Simulation summary

Task: estimate the PET-OMAD-S (machine-learned potential) result for monoclinic IrTiHf₂Si₄ (No. 6).
Answer: bulk modulus 153 GPa

Q: What does MACE-MPA-0 (machine-learned potential) give for cubic Co₂Hf (No. 227) (-0.5% biaxial strain in the (001) plane)?
A: The average volume per atom is 13.5 Å³/atom.
As measured, unstrained Co2Hf (Fd-3m) has a volume of 13.68 Å³/atom (diffraction).

Q: What does DFT-PBEsol give for monoclinic InScN₂ (No. 12) (-1.5% biaxial strain in the (001) plane)?
A: The electron effective mass m* is 0.42 m_e.

Task: estimate the PET-MAD-S 1.6 (machine-learned potential) result for Li2PbWO6 (P4/m).
Answer: lowest zone-center optical phonon frequency (negative if imaginary) -285.3 cm^-1

Q: What does DFT-PBEsol give for monoclinic GeHf₃O₈ (No. 10)?
A: The hole effective mass (harmonic mean over directions) is 1.884 m_e.

Task: estimate the HSEsol result for tetragonal InSc₂YN₄ (No. 119) (+2.4% biaxial strain in the (110) plane).
Answer: calculated band-gap energy 1.51 eV

Task: estimate the MACE-MPA-0 (machine-learned potential) result for InSb.
Answer: average volume per atom 36.1 Å³/atom
Measurements on InSb (F-43m) find a volume of 33.98 Å³/atom (diffraction).

Task: estimate the AM05 result for cubic BiZrCaKO₆ (No. 216) (on the lattice of KCaZrNbO6).
Answer: electron effective mass m* 0.33 m_e

Task: estimate the DFT-PBE result for hexagonal AgLi₂ (No. 191).
Answer: average volume per atom 16.3 Å³/atom

Task: estimate the DFT-r2SCAN result for cubic AlIr₂Mg (No. 225).
Answer: density of states within about 0.2 eV of the Fermi energy 0.242 states/eV per atom and average Fermi velocity 10.74 10⁵ m/s

Q: What does DFT-PBEsol give for monoclinic AlGa₂In₂P₅ (No. 5) (C2 order) (remark: doubtful: it relaxed to a cell whose proportions differ from the given one's by over 8%)?
A: The formation energy is -0.34 eV per atom.

Task: estimate the HSEsol result for rhombohedral SnMgO₃ (No. 148) (on the lattice of MgTiO3).
Answer: calculated direct band gap 5.071 eV

Q: What does SevenNet-l3i5 (machine-learned potential) give for TiNbCSi (R3m) (remark: without LO-TO splitting)?
A: The highest Γ-point phonon frequency is 538 cm^-1.

Task: estimate the DFT-PBEsol result for tetragonal Al₆NbTi (No. 123).
Answer: formation energy -0.42 eV per atom

Task: estimate the DFT-PBE result for orthorhombic Fe₃Y₂GeSi (No. 51).
Answer: formation energy -0.47 eV per atom

Q: What does CHGNet 0.3.0 (machine-learned potential) give for beta′-ZnCu?
A: The Voigt–Reuss–Hill shear modulus is 14.78 GPa, the Hill-averaged Young's modulus is 42.19 GPa, the elastic modulus C11 is 102.7 GPa, the elastic modulus C12 is 93.54 GPa, the elastic modulus C44 is 30.65 GPa and the VRH Poisson's ratio is 0.427.
Measurements on it find a shear modulus of 36.9 GPa (298 K, Hill average of single-crystal elastic constants, ultrasonic), a C11 of 129.1 GPa (single crystal), a C12 of 109.1 GPa (beta-brass, single crystal, 298 K, ultrasonic pulsing), a C44 of 82.4 GPa (298 K, adiabatic) and a Poisson's ratio of 0.356 (298 K, adiabatic, Hill average of single-crystal elastic constants, ultrasonic). Measurements on ZnCu (bcc) find a Young's modulus of 98.067 GPa (polycrystal).